Simulation summary

* monoclinic ZrNb5C6 (space group No. 12): r2SCAN magnetic moment 0.00 μ_B/atom
* orthorhombic SrZn (space group No. 63): r2SCAN mean atomic volume 31.3 Å^3/atom
* (041)-oriented orthorhombic Tl3AlCl6 surface (space group No. 36): r2SCAN+rVV10 surface energy per unit area 0.19 J m⁻²
* hexagonal Sc5P3 (space group No. 193): r2SCAN+rVV10 density 3.70 g cm⁻³, signed distance to the hull of all other phases (positive above) 10 meV atom⁻¹, E_coh 5.31 eV atom⁻¹, DOS at EF 0.65 per eV per atom
* inverse trirutile Cr2TeO6: r2SCAN+U, quasi-harmonic to first order directionally averaged coefficient of linear thermal expansion αL at 300 K from r2SCAN+U 4.2 ppm/K, mean αL (r²SCAN+U, 300–1000 K) 5.8 ppm/K, mean Grüneisen coefficient at 300 K using Hubbard-corrected r2SCAN 0.981, r2SCAN+U thermal pressure coefficient at 300 K 2.70 MPa/K [experiment: linear thermal expansion coefficient = 4.79 10⁻⁶/K (powder, 295 to 973 K, high-temperature X-ray diffraction in vacuum)]
* trigonal PdTe2 (palladium ditelluride) (space group No. 164): r2SCAN, from the optical spectrum free-carrier plasma frequency ωp 5.64 eV [experiment: plasma energy = 4.5 eV (roughly, in the basal plane, at a low temperature, from the optical conductivity's spectral weight, on a single crystal)]
* orthorhombic MgCrO4 (magnesium chromate) (space group No. 63): the Bethe-Salpeter equation (on r2SCAN's bands) BSE binding energy of the lowest singlet exciton 1.994 eV, singlet–triplet exchange splitting of the lowest exciton 515.7 meV, energy difference ΔE between the first non-dark singlet state and the lowest singlet state 0.000 meV, E(first bright exciton) − E(S1) 67 meV
* (100)-oriented orthorhombic LaRu2Al10 surface (space group No. 63): r2SCAN surface energy per unit area 1.36 J m⁻²